DFT results

ordered In0.5Ga0.5Se (P-6m2) / HSE06 / computed lowest direct band-gap energy E_dir: 1.283 eV
B2 RuAl, uniaxial [001] strain of +2.4%, laterally clamped / LDA / density of states within about 0.2 eV of the Fermi energy: 0.826 states/eV per atom / average band velocity magnitude at E_F: 5.356 10⁵ m/s
TiO2 (P3221), +1.6% biaxial strain in the (0001) plane / GFN1-xTB (tight binding) / V/N: 17 Å^3/atom; vs experimental value: unstrained TiO2 (P42/mnm): volume = 10.41 Å³/atom (diffraction)
ordered Hf0.5Zr0.5N (P-6m2), (0001)-plane biaxial strain: -1.6% / GGA-PBE (remark: doubtful) / average band velocity magnitude at E_F: 4.978 10⁵ m/s
YTlGe (Cmcm) / LDA / V/N: 23 Å^3/atom
CuBi (P63/mmc) / r²SCAN / computed band-gap energy: 0.0 eV; vs experimental value: band gap = 0 eV (NiAs type, a metal, no gap)
MoCo2Al (Fm-3m), +3% uniaxial strain along [001], other dimensions held / LDA / net magnetic moment μ: 0.4 μ_B/atom
TiSi2O6 (C222) / PET-OMat-S (machine-learned potential) / V/N: 16 Å^3/atom
Ba2PbSnO6 (P4/mmm), (001)-plane biaxial strain: -1% / GGA-PBE / computed band-gap energy: 0.0 eV
La4Zr3O12 (R-3) / GGA-PBE / V/N: 14 Å^3/atom
CdSn3O4 (P4mm), under an applied pressure of 1 GPa / LDA / computed band-gap energy: 0.0 eV
LaTiAl2O6 (I-42m) / GGA-PBEsol / V/N: 10 Å^3/atom
Ba2LaSbO6 (R-3), +1.5% shear deformation between [1-100] and [11-20] / r²SCAN (remark: doubtful) / effective mass of electrons: 0.64 mₑ
Y2GeSiO7 (Cm), (001)-plane biaxial strain: +1% / MACE-MPA-0 (machine-learned potential) / V/N: 14 Å^3/atom
ordered WS0.5Se1.5 (P-6m2), -1% [11-20] uniaxial strain / PET-MAD-S 1.6+D3(BJ) (machine-learned potential) / strain-induced change in total energy: 1.243 meV per atom / stress along the uniaxial loading direction (positive for tension): -1.997 GPa
CHf2O6 (C2) / revPBE (remark: doubtful) / m_h* (harmonic average over directions): 3.810 mₑ
ordered CdSe0.5Te0.5 (P3m1), +3% (0001) biaxial strain, out-of-plane dimension fixed / HSE06 / computed lowest direct band-gap energy E_dir: 0.809 eV
SrPbTi2O6 (P4/mmm), (001)-plane biaxial strain: -1% / LDA (remark: doubtful) / m_h* (harmonic average over directions): 1.396 mₑ
LaAgO3 (R-3c), initial structure: R3c / GGA-PBEsol / total energy with respect to the R-3c structure: 0.00 meV per atom
Pb4SnS5 (I4/mmm) / GGA-PBE / E_form: -0.5 eV atom⁻¹
K6S2HCl (C2) / PBE+D4 (remark: doubtful) / m_h* (harmonic average over directions): 5.186 mₑ
B20 CoGe (P213) / rev-vdW-DF2 / V/N: 12 Å^3/atom
Nb2TiWO8 (Cm), under an applied pressure of 6 GPa / GGA-PBEsol / V/N: 12 Å^3/atom
MnGeSSe (Pm) / rev-vdW-DF2 / density of states within about 0.2 eV of the Fermi energy: 0.240 states/eV per atom / near-E_F spin polarization: 5.94 % / largest on-site spin moment: 4.282 μ_B
MgHg4Se5 (I-4m2) / PBE0 / computed lowest direct band-gap energy E_dir: 0.847 eV
rock-salt CsBr (Fm-3m) / PW91 / effective mass of electrons: 0.37 mₑ
LuW6Sn6 (P6/mmm) / PET-OMat-S (machine-learned potential) (remark: without LO-TO splitting) / maximum zone-center phonon frequency (no LO-TO splitting): 224 cm-1
In2AlN3 (P3m1), (0001)-plane biaxial strain: +2% / AM05 / effective mass of electrons: 0.07 mₑ
ordered Sn0.125Si0.875C (P3m1) / HSE06@PBE / computed lowest direct band-gap energy E_dir: 3.552 eV
ordered SnS1.5Se0.5 (P3m1) / PBE+D3(BJ) / ρ_calc: 4.908 g cm⁻³ / mean NN distance: 2.612 angstrom / lattice parameter a: 3.711 angstrom / c: 11.71 angstrom / average Sn-site bond length (6 nearest neighbors): 2.620 angstrom
Ti2NbN3 (P-3m1), at the lattice parameters of Zr2NbN3 / GGA-PBEsol / mean NN distance: 2.230 angstrom / average Ti-site bond length (6 nearest neighbors): 2.227 angstrom
ordered Ga0.25Al0.75N (P3m1), (0001)-plane biaxial strain: +3% / PW91 / m_h* (harmonic average over directions): 0.599 mₑ / strain-induced change in total energy: 24.47 meV per atom / half-trace of the in-plane stress tensor (compression negative): 11.28 GPa